* BaAl2HfO6 (R32), at 4 GPa: DFT (PBE) V/N 11 Å³/atom
* SnGe3Se4 (Cmmm): SevenNet-0 (machine-learned potential) G$_H$ 34.72 GPa, Young's modulus (Voigt–Reuss–Hill average) 87.26 GPa
* CsHgBr$_3$ (Pm$\bar{3}$m, #221), under uniaxial strain of -2% in the [111] direction: r2SCAN meta-GGA V/N 35 Å³/atom; vs experiment: unstrained CsHgBr3 (Pm-3m): volume = 38.42 Å³/atom (diffraction)
* SnGe (P6$_3$mc, #186): DFT-LDA ρ 5.759 g/cm^3, mean NN distance 2.613 Å, lattice parameter a 4.263 Å, length of lattice vector c 7.012 Å, closest interatomic contact involving tin 2.613 Å
* MgZnO2 (P3m1): DFT (PBE) m$_e$* 0.26 m0
* MnLaYO$_4$ (I4mm, #107): SevenNet-0 (machine-learned potential) (remark: doubtful: it relaxed to a cell whose proportions differ from the given one's by over 8%) V/N 14 Å³/atom
* NaBiSeTe (R3m, #160): DFT (PBE) lattice parameter a 4.366 Å, length of lattice vector c 22.21 Å, ρ 5.959 g/cm^3, mean NN distance 3.053 Å
* Li4Br3Cl (Pm-3m): DFT (PBE) m$_e$* 0.38 m0
* KAgBr$_2$ (P$\bar{3}$m1, #164), under 1 GPa: DFT (PBEsol) V/N 27 Å³/atom
* SnZnS$_2$ (P$\bar{6}$m2, #187): optB88-vdW V/N 28 Å³/atom
* ZrOS (P3m1, #156): vdW-DF ΔH$_f$ -2.6 eV per atom
* FeCo (R-3m), on the lattice of FePd: PW91 density of states within about 0.2 eV of the Fermi energy 1.180 states/eV per atom, ⟨v$_F$⟩ 2.673 10⁵ m/s, spin polarization near the Fermi level -71.94 %, maximum local spin moment 2.802 μ_B; vs experiment: unstrained FeCo (Pm-3m): ordered moment = 2.9 μB (for Fe, ordered alloy, neutron diffraction and magnetometer)
* HfTi$_7$Si$_8$ (Pmmm, #47): DFT (PBE) density of states within about 0.4 eV of the Fermi energy 0.578 states/eV per atom
* w-AlN, under uniaxial strain of -1% in the [11$\bar{2}$0] direction: GW (G0W0 from PBE) computed minimum direct band gap 5.578 eV; vs experiment: unstrained AlN (P63mc): band gap = 6.28 eV
* cadmium thiogallate (CdGa$_2$S$_4$): DFT (PBE) lowest zone-center optical phonon frequency (negative if imaginary) 79.22 cm-1, average high-frequency dielectric constant 5.835, direction-averaged n(0) 2.416, birefringence (n$_e$ − n$_o$) 0.002; vs experiment: electronic permittivity = 6.2 (along c, 300 K), refractive index = 2.3 (single crystal, at 500 nm, in the basal plane)
* Ti$_2$Ta$_2$NbRu$_5$ (P4/mmm, #123): DFT (PBE) (remark: doubtful: it includes the strain energy of another functional's geometry) ΔH$_f$ -0.5 eV per atom
* Ca$_2$PbHf$_3$O$_9$ (P4/mmm, #123), using the Sr$_2$PbHf$_3$O$_9$ cell parameters: HSE06@PBE computed bandgap energy 4.2 eV
* MgSc2S4 (Fd-3m): HSE06 hybrid DFT computed bandgap energy 2.6 eV; vs experiment: band gap = 3.0 eV (powder, 300 K, optical)
* VC (P$\bar{6}$m2, #187), -1% equibiaxial strain in (0001): r2SCAN meta-GGA density of states within about 0.2 eV of the Fermi energy 0.351 states/eV per atom, ⟨v$_F$⟩ 3.797 10⁵ m/s, spin polarization near the Fermi level 4.63 %, maximum local spin moment 0.770 μ_B, strain energy E$_s$ 3.779 meV per atom, average in-plane stress (σ$_{xx}$ + σ$_{yy}$)/2 (tensile > 0) -6.253 GPa
* perovskite KMgF$_3$ (Pm$\bar{3}$m, #221): DFT (PBEsol) G$_H$ 47.00 GPa, Young's modulus (Voigt–Reuss–Hill average) 116.1 GPa, stiffness matrix element C11 140.4 GPa, stiffness matrix element C12 39.58 GPa, stiffness matrix element C44 44.86 GPa; vs experiment: shear modulus = 48.9 GPa (298 K, ultrasonic pulse superposition), C11 = 138.5 GPa (298 K, ultrasonic pulse superposition), C12 = 43.6 GPa, C44 = 49.83 GPa
* GdNdFe$_{12}$P$_7$ (P$\bar{6}$, #174): PBE+U V/N 12 Å³/atom
* Hf2ZrNbO8 (Pmm2): DFT (PBE) (remark: doubtful: it includes the strain energy of another functional's geometry) ΔH$_f$ -3.2 eV per atom
* Ga$_2$Al$_3$Sb$_2$As$_3$ (Cm, #8): PET-OMat-S (machine-learned potential) lowest zone-center optical phonon frequency (negative if imaginary) 52.14 cm-1
* lonsdaleite (C), under 2 GPa: PET-MAD-S 1.6+D3(BJ) (machine-learned potential) V/N 6 Å³/atom; vs experiment: C (P63/mmc) at ambient pressure: volume = 5.56 Å³/atom (diffraction)